Simulation summary

Task: estimate the LDA result for MgCu6Zn (P4/mmm, no. 123).
Answer: theoretical band-gap energy 0.0 eV

Q: What does PBE give for calcite-type sodium nitrate (+1.5% equibiaxial strain in (11-20), other strain components zero)?
A: The theoretical band-gap energy is 3.0 eV.

Task: estimate the PBEsol+U result for CdZnS2 (P3m1, no. 156) ([1-100] axis strained uniaxially by -2.4%).
Answer: theoretical band-gap energy 1.4 eV

In experiments on unstrained NaNbO3 (Pbcm), the band gap is 3.78 eV (295 K, spectroscopic ellipsometry).
Task: estimate the GW (G0W0 from PBEsol) result for sodium niobate (R3m, no. 160) (+2.4% equibiaxial strain in (0001), other strain components zero).
Answer: theoretical band-gap energy 4.1 eV

Task: estimate the LAK result for HfV2TiSi8 (Cm) (+1% biaxial strain in the (001) plane).
Answer: theoretical band-gap energy 0.0 eV

Q: What does GLLB-SC give for AuBr (P42/ncm)?
A: The theoretical band-gap energy is 2.6 eV.

Q: What does r²SCAN give for a sheet of Tl2O (+1.5% biaxial strain in its plane)?
A: The theoretical band-gap energy is 1.3 eV.

Task: estimate the r²SCAN result for α-beryllium iodide (Ibam, no. 72) ([001] axis strained uniaxially by +0.8%).
Answer: theoretical band-gap energy 4.2 eV